r2SCAN meta-GGA run on Zn₂PH (space group P6̄m2, no. 187), keeping the Zn₂PF lattice finished: calculated band gap = 0.0 eV
Stillinger-Weber (force field) run on Cd3HgTe4 (space group P-43m) finished: volume = 34 Å³ per atom
PET-OMat-S (machine-learned potential) run on ScIn3O6 (space group R3) finished: elastic constant C44 = 61.52 GPa, Poisson's ratio (Hill average) = 0.320, longitudinal speed of sound in a polycrystal = 6.195 km/s, transverse speed of sound in a polycrystal = 3.189 km/s, elastic Debye temperature = 452.7 K
DFT (PBE) run on BaPbTi₂O₆ (space group P4/mmm, no. 123), keeping the SrPbTi₂O₆ lattice finished: calculated band gap = 1.9 eV
DFT (PBEsol) run on GeSi₅N₈ (space group Pm, no. 6), under biaxial strain of -1% in the (001) plane finished: lattice constant a = 7.601 Å, lattice constant b = 2.909 Å, lattice constant c = 7.727 Å, density = 3.625 g/cm³, mean distance to the nearest neighbour = 1.736 Å, shortest distance from Si to its first shell of neighbours = 1.720 Å
RPBE run on B₂NP (space group P4̄m2, no. 115) finished: lowest optical phonon at the zone centre (negative if imaginary) = 413.3 cm⁻¹
MACE-MPA-0 (machine-learned potential) run on FeRe₂CSn (space group P4/mmm, no. 123) (remark: not the ground state) finished: volume = 13 Å³ per atom
DFT (PBEsol) run on Hf2GeSiO8 (space group Cmm2) finished: hole mass (harmonic mean over directions) = 2.008 m_e, shear modulus (Hill average) = 126.5 GPa, Young's modulus (Hill average) = 321.4 GPa, Poisson's ratio (Hill average) = 0.271, longitudinal speed of sound in a polycrystal = 7.198 km/s
PET-OMat-S (machine-learned potential) run on Mo3Co8Al (space group R3m) (remark: without LO-TO splitting) finished: highest zone-center phonon = 401 cm⁻¹
r2SCAN meta-GGA run on Co₈SiGe₃ (space group P6̄m2, no. 187), external pressure of 2.5 GPa finished: density of states within about 0.4 eV of the Fermi level = 0.965 states/eV per atom
revPBE run on Y₂PdInSn₄ (space group P4/mmm, no. 123), under uniaxial strain of +3% in the [110] direction finished: calculated band gap = 0.0 eV
DFT (PBEsol) run on Cs₂Cd₂Br₃F₃ (space group R3̄m, no. 166) finished: electron effective mass = 0.22 electron masses
DFT (PBE) run on Cu2MgSiS4 (space group P-3m1) finished: lattice constant a = 3.589 Å, lattice constant c = 13.91 Å, density = 3.294 g/cm³, mean distance to the nearest neighbour = 2.209 Å; vs measured: Cu2MgSiS4 (phase not stated): density 3.392 g/cm³ (X-ray density, orthorhombic)
DFT (PBEsol) run on Cu₄In₃GaO₈ (space group P2/m, no. 10) finished: calculated band gap = 0.4 eV
DFT (PBEsol) run on monoclinic InGaO3 (space group C2/m), +0.8% biaxial strain in the (001) plane finished: calculated smallest direct gap = 1.530 eV; vs measured: unstrained InGaO3 (β-Ga2O3 type, C2/m): band gap 3.3 eV (approximate)
DFT (PBEsol) run on HfZrSe₄ (space group I4₁/a, no. 88) finished: calculated smallest direct gap = 0.689 eV
MACE-MPA-0 (machine-learned potential) run on CaFeF₄ (space group I4/mcm, no. 140), under biaxial strain of +1.2% in the (001) plane finished: volume = 14 Å³ per atom
DFT (PBE) run on Ba2ZrTiO6 (space group Pmm2), +3% biaxial strain in the (001) plane, other dimensions held finished: calculated smallest direct gap = 2.587 eV
AM05 run on Cs₂TlBiF₆ (space group Fm3̄m, no. 225) finished: hole mass (harmonic mean over directions) = 0.401 m_e
MACE-MPA-0 (machine-learned potential) run on K₃AgCr₂O₈ (space group P3̄m1, no. 164) finished: lowest optical phonon at the zone centre (negative if imaginary) = -34.94 cm⁻¹
DFT-LDA run on ZrSSe, sheet (remark: doubtful: it includes the strain energy of another functional's geometry) finished: formation energy = -1.5 eV per atom
rVV10 run on Ti₃Ta₃Al₂C₄ (space group P3m1, no. 156) (remark: doubtful: it includes the strain energy of another functional's geometry) finished: formation energy = -0.7 eV per atom
DFT (PBEsol) run on GeSi₁₁ (space group Pmm2, no. 25), under uniaxial strain of +1% in the [010] direction finished: longest distance from Ge to its first shell of neighbours = 2.412 Å, mean transverse strain = -0.228 %
DFT-LDA run on MoO3-II (space group P21/m), +1% uniaxial strain along [010] finished: energy relative to the unstrained cell = 1.004 meV/atom, uniaxial stress, positive in tension = 2.645 GPa
DFT (PBE) run on Ge6S5Se (space group C2/m) finished: volume = 20 Å³ per atom
DFT (PBE) run on InGaN2 (space group P3m1), +2% biaxial strain in the (0001) plane finished: lowest optical phonon at the zone centre (negative if imaginary) = 109.0 cm⁻¹
r2SCAN meta-GGA run on AlTaO₄ (aluminium tantalate) (space group Cmc2₁, no. 36) finished: volume = 12 Å³ per atom; vs measured: AlTaO4 (C2/m): volume 11.73 Å³/atom (diffraction)
r2SCAN meta-GGA run on LaAsAl₂O₆ (space group R32, no. 155) finished: formation energy = -2.8 eV per atom
DFT (PBE) run on TaNbW2 (space group P2/m), -1.5% uniaxial strain along [010] finished: calculated band gap = 0.0 eV
PET-OMAD-S (machine-learned potential) run on GaBP₂ (space group R3m, no. 160), under biaxial strain of +1% in the (0001) plane finished: volume = 16 Å³ per atom
HSE03 run on ScInAl₂N₄ (space group P2/m, no. 10) finished: calculated band gap = 2.9 eV
DFT (PBEsol) run on InGa₂As₂Sb (space group P3m1, no. 156), under uniaxial strain of +2.4% in the [11̄00] direction finished: mean transverse strain = -0.625 %